Calculated properties

1. LaY (space group P3m1), (112̄0) slab, 3.7 Å film: DFT (r2SCAN) (remark: doubtful) calculated E_gap 0.00 eV [experiment: bulk LaY (phase not stated): band gap 0 eV (a metal, no gap)]
2. In₂GaAs₂Sb (space group Imm2), (010) slab, 19.6 Å film: HSE03 calculated E_gap 0.66 eV
3. Rb₂AlGaO₄ (space group I4̄m2): HSEsol calculated E_gap 4.62 eV
4. wurtzite AlP (space group P63mc), (11-20) surface, 15.5 Å film: PBE+rVV10L calculated E_gap 1.87 eV [experiment: bulk AlP (phase not stated): band gap 2.45 eV (approximate)]
5. GaAl₂ (space group C2/m), (100) slab, 14.0 Å film: r2SCAN+D3(BJ) calculated E_gap 0.00 eV
6. ordered ZnS₀.₅Se₀.₅ (space group P3m1), (112̄0) slab, 7.9 Å film: HSE06@PBE calculated E_gap 3.31 eV
7. Sc₂AlN₃ (space group Immm): hybrid DFT (HSE06) calculated E_gap 1.57 eV
8. BN (space group P6̄m2): non-SCC DFTB+LJ (tight binding) calculated E_gap 3.93 eV [experiment: optical gap 6.04 eV (deep-UV cryogenic micro-photoluminescence of the exciton)]